Computed values

orthorhombic In8PAs7 [Amm2, #38], Ga on the In site (site 3 of 5), site fraction 1/16 | HISS | calculated largest gap near EF 0.960 eV | calculated highest occupied to lowest unoccupied eigenvalue gap 0.960 eV
monoclinic AuGaSe2 [Cc, #9], neutral Se vacancy (site 2 of 2), calculated in a cell of 32 atoms | DSH | calculated largest gap near EF 1.581 eV | calculated highest occupied to lowest unoccupied eigenvalue gap 1.581 eV
rhombohedral CsCdN3O6 [R3, #146] | SCAN+rVV10 | calculated largest gap near EF 2.902 eV | calculated highest occupied to lowest unoccupied eigenvalue gap 2.902 eV
monoclinic NaHf2VF11 [C2/m, #12], Br on the F site (site 1 of 5), site fraction 1/22 | DFT-PBEsol | calculated largest gap near EF 3.111 eV | calculated highest occupied to lowest unoccupied eigenvalue gap 1.133 eV
monoclinic BaCF [C2/m, #12], As on the C site, site fraction 1/8 | hybrid DFT (HSE06) | calculated largest gap near EF 2.166 eV | calculated highest occupied to lowest unoccupied eigenvalue gap 0.717 eV | net spin magnetisation per cell 1 Bohr magnetons | maximum atom-resolved spin moment 0.280 Bohr magnetons
monoclinic Zn6SeTe5 [Pm, #6] | GW (G0W0 from HSE06) | calculated largest gap near EF 2.198 eV | calculated highest occupied to lowest unoccupied eigenvalue gap 2.198 eV
tetragonal Li2CuAsS4 [I-42m, #121], O on the S site, site fraction 1/20 | hybrid DFT (HSE06) | calculated largest gap near EF 2.236 eV | calculated highest occupied to lowest unoccupied eigenvalue gap 2.236 eV
trigonal AlSnO3 [P-31m, #162] | hybrid DFT (HSE06) | calculated largest gap near EF 3.486 eV | calculated highest occupied to lowest unoccupied eigenvalue gap 3.486 eV
monoclinic barium triselenide (BaSe3) [Pc, #7], neutral Ba vacancy, calculated in a cell of 32 atoms | hybrid DFT (HSE06) | calculated largest gap near EF 1.294 eV | calculated highest occupied to lowest unoccupied eigenvalue gap 0.000 eV [experimental value: undoped BaSe3 (P-421m): band gap 1.6 eV (powder, optical absorption edge)]
magnesium metasilicate post-perovskite, Ti on the Mg site, site fraction 1/10 | hybrid DFT (HSE06) | calculated largest gap near EF 3.918 eV | calculated highest occupied to lowest unoccupied eigenvalue gap 2.583 eV | net spin magnetisation per cell 2 Bohr magnetons [experimental value: undoped MgSiO3 (enstatite, Pbca): band gap 8.8 eV (300 K, normal-incidence specular reflectance)]
SrTa2V2O11 [Cm], Zr substituting for Ta (site 2 of 2), 1 in 4 | N12 | calculated largest gap near EF 2.669 eV | calculated highest occupied to lowest unoccupied eigenvalue gap 0.000 eV
MgBe2Zn2S5 [R3m], Al substituting for Zn (site 2 of 2), 1 in 6 | r2SCAN+D4 | calculated largest gap near EF 3.209 eV | calculated highest occupied to lowest unoccupied eigenvalue gap 0.000 eV
Cs2Ag2TiS4 [P42/mcm], Sb substituting for Ti, 1 in 4 | hybrid DFT (HSE06) (remark: doubtful) | calculated largest gap near EF 0.756 eV [experimental value: undoped Cs2Ag2TiS4 (P42/mcm): band gap 2.44 eV (optical absorption)]
CoC4N2H4Cl2, neutral C-on-Cl antisite in a sheet, calculated in a cell of 26 atoms | TASK (remark: doubtful) | calculated largest gap near EF 0.897 eV | calculated highest occupied to lowest unoccupied eigenvalue gap 0.897 eV
orthorhombic Cs4ClI3 [Cmmm, #65], neutral Cl self-interstitial, calculated in a cell of 32 atoms | DFT (LDA) | calculated largest gap near EF 3.074 eV | calculated highest occupied to lowest unoccupied eigenvalue gap 0.370 eV
double perovskite strontium aluminum niobate, Mo on the Nb site, site fraction 1/4 | hybrid DFT (HSE06) | calculated largest gap near EF 1.931 eV | calculated highest occupied to lowest unoccupied eigenvalue gap 1.561 eV | net spin magnetisation per cell 1 Bohr magnetons | maximum atom-resolved spin moment 0.800 Bohr magnetons